## dilithium cyanamide in I4/mmm
DFT (r2SCAN) results
calculated largest energy gap near the Fermi level: 4.079 eV
calculated energy gap between occupied and unoccupied states: 4.079 eV

## SnGeSi₄N₈ in Pm, S incorporated on the N sublattice (site 3 of 8), 1 in 16
SCAN results
calculated largest energy gap near the Fermi level: 2.054 eV
calculated energy gap between occupied and unoccupied states: 0.000 eV

## scandium trichloride, Te incorporated on the Cl sublattice in a sheet, 1 in 24
r²SCAN+D3(BJ) results
calculated largest energy gap near the Fermi level: 1.425 eV
calculated energy gap between occupied and unoccupied states: 1.230 eV

## HfZr₃O₈ in I4̄2m, Ta incorporated on the Zr sublattice (site 1 of 2), 1 in 12
HSEsol results
calculated largest energy gap near the Fermi level: 4.227 eV
calculated energy gap between occupied and unoccupied states: 1.061 eV
total magnetic moment per cell: 1 μ_B

## Ga₆P₃Sb₂As in P1, neutral P antisite on the Ga site (site 2 of 3), 48-atom cell
DFT (r2SCAN) results
calculated largest energy gap near the Fermi level: 0.474 eV
calculated energy gap between occupied and unoccupied states: 0.474 eV

## alpha-trisilicon tetranitride, C incorporated on the N sublattice (site 2 of 4), 1 in 16
HSE06+D3(BJ) results
remark: doubtful: a missing or small moment may come from starting with too little spin, or none
calculated largest energy gap near the Fermi level: 3.818 eV
calculated energy gap between occupied and unoccupied states: 0.000 eV
total magnetic moment per cell: 0.000 μ_B
highest spin moment of any atom: 0.000 μ_B
lab value: undoped Si3N4 (P31c): optical gap 5.6 eV (powder, diffuse reflectance edge)

## Na₆MnTe₄ in P6₃mc
HSEsol results
calculated largest energy gap near the Fermi level: 2.207 eV
calculated energy gap between occupied and unoccupied states: 2.207 eV
highest spin moment of any atom: 4.381 μ_B

## GaAl₃O₆ in P1, Si incorporated on the Al sublattice (site 2 of 3), 1 in 9
DFT (PBEsol) results
remark: doubtful: it relaxed to a cell whose proportions differ from the given one's by over 8%
calculated largest energy gap near the Fermi level: 3.237 eV
calculated energy gap between occupied and unoccupied states: 0.000 eV
lab value: GaAl3O6 (alloy, R-3c): band gap 7.88 eV (film, XPS energy-loss onset)